With LDA, we obtain for Ga$_3$AsSb$_2$ [#156] a volume of 25.9 Å³ per atom.
With HSE06+D3(BJ), we obtain for cadmoselite (CdSe) a calculated band gap of 1.64 eV. When it is measured, the band gap is 1.74 eV (300 K).
With PBEsol, we obtain for Ge-I a volume of 22.8 Å³ per atom. Measurements on it find a volume of 22.64 Å³/atom (298 K, diffraction).
With SevenNet-l3i5 (machine-learned potential), we obtain for Y$_2$AuO$_4$ [#139] a bulk modulus of 137 GPa.
Calculations on Ca2ZrPbO6 [P4/mmm] with PBEsol (remark: doubtful: it includes the strain energy of another functional's geometry) yield an energy of formation of -2.37 eV per atom.
With CHGNet 0.3.0 (machine-learned potential), we obtain for fluorite-type CoSi2 [Fm-3m] a lowest optical phonon at the zone centre (negative if imaginary) of 56.80 cm⁻¹.
Calculations on Mg$_5$AgAuZn$_5$ [#6] with PET-MAD-S 1.6 (machine-learned potential) yield a volume of 17.9 Å³ per atom.
Calculations on TiReS$_2$Te$_2$ [#187] (in the unit cell of TaReS$_2$Te$_2$) with r2SCAN+D3(BJ) yield a density of states within about 0.2 eV of the Fermi level of 0.822 states/eV per atom.
With GW (G0W0@PBE), we obtain for marcasite FeS$_2$ [#58] (under biaxial strain of +1% in the (001) plane) a calculated smallest direct gap of 1.044 eV.
With r2SCAN+D3(BJ), we obtain for beta-ZrNCl (under biaxial strain of -3% in the (0001) plane) a hole mass (harmonic mean over directions) of 0.815 m_e, an energy relative to the unstrained cell of 26.78 meV/atom and a mean in-plane stress, positive in tension of -8.562 GPa.
Calculations on ordered Nb$_4$NiSn$_{0.5}$Si$_{0.5}$ [#89] (under biaxial strain of +0.75% in the (110) plane) with vdW-DF yield a density of states within about 0.4 eV of the Fermi level of 0.898 states/eV per atom.
Calculations on MgCdZnO3 [P3m1] (-3% biaxial strain in the (0001) plane, other dimensions held) with PBEsol yield a mean distance to the nearest neighbour of 2.120 Å, a shortest distance from Mg to its first shell of neighbours of 2.071 Å and a longest distance from Mg to its first shell of neighbours of 2.087 Å.
With PBE, we obtain for CaLa$_2$Co$_2$ [#15] a calculated gap between filled and empty bands at the mesh's k-points, which can be wider than the band gap (0 if under 0.1 eV) of 0.00 eV.
With PBEsol, we obtain for Hf5C5O2 [C2/m] a volume of 11.8 Å³ per atom.
With PBEsol, we obtain for FePtNi$_2$ [#10] (under biaxial strain of +1.5% in the (010) plane) a longest distance from Ni to its first shell of neighbours of 2.706 Å and a strain normal to the (010) plane of -1.951 %.
Calculations on TaTiC [P3m1] with PBEsol (remark: doubtful) yield a Drude plasma energy (along c) of 4.418 eV.